MACE-MPA-0 (machine-learned potential) predicts that ordered Na0.5Li0.5CuO2 (space group P-1) (ε_biax = +1% in the (010) plane) has an average volume per atom of 11.2 Å3/atom. PET-MAD-S 1.6 (machine-learned potential) gives ordered Hf0.5Zr0.5O2 (space group Pc) (-0.5% [001] uniaxial strain) an average volume per atom of 11.2 Å3/atom. PBEsol gives ordered Cs0.5Rb0.5AlBr0.5Cl2.5 (space group Imm2) an average volume per atom of 28.2 Å3/atom. rigid-ion Morse (force field) predicts that tetragonal rutile tin dioxide (ε_biax = +2% in the (001) plane) has an average volume per atom of 12.3 Å3/atom. When unstrained SnO2 (P42/mnm) is measured, the volume is 11.91 Å³/atom (diffraction).